Simulation summary

Crystal; Space group; System; Method; Computed smallest direct gap [eV]; experiment
As2Ga4PSb (010); Cm; 6.2 Å thick film; DFT (PBE); 0.576; -
cuprite (Cu2O); -; (111) face, 7.3 Å thick film; HSEsol; 1.986; bulk Cu2O (Pn-3m): band gap = 2.0 eV (0 K)
CdHgS2 (11-20); P3m1; 4.2 Å thick film; r2SCAN meta-GGA; 2.153; -
wurtzite CdSe (10-10); P6_3mc; 7.6 Å thick film; DFT (PBE); 1.326; bulk CdSe (α, P63mc): band gap = 1.74 eV (298 K)
Br4Cd3F2 (100); I4/mmm; 15.8 Å thick film; DFT (PBEsol); 1.765; -
β-GaSe; -; 2D form, 4 ML; rev-vdW-DF2; 1.064; bulk GaSe (P63/mmc): smallest direct gap = 1.97 eV (powder, diffuse reflectance)
WSBr; F-43m; (001) surface, 10.1 Å film; PW91; 0.719; -
3R-MoSSe; R3m; -; rVV10; 1.480; -
MgPbSSe (11-20); R3m; 6.1 Å thick film; PBE0@PBE; 2.144; -
Al2CS; R3m; -; DFT (PBEsol); 1.676; -
InGaP2; Pmn21; (100) surface, 4.0 Å film; DFT-LDA; 2.006; bulk Ga0.5In0.5P (alloy, F-43m): band gap = 1.9 eV (298 K, direct, disordered, lattice-matched to GaAs, spectroscopic ellipsometry)
Al4As3Sb; Cm; -; HSE06@PBE; 1.776; -
N2SiZn (11-20); P3m1; 7.7 Å thick film; HSE06@PBE; 2.425; -
Ga2InP3; Imm2; -; HSE06@PBE; 2.108; -
BN; P-6m2; 2D form, 2 ML; r2SCAN meta-GGA; 5.182; BN (hexagonal (layered), P63/mmc): smallest direct gap = 6.42 eV (film, 300 K, photocurrent excitation spectroscopy)
HfO4Si (010); Cmmm; 6.5 Å thick film; r²SCANh; 3.532; -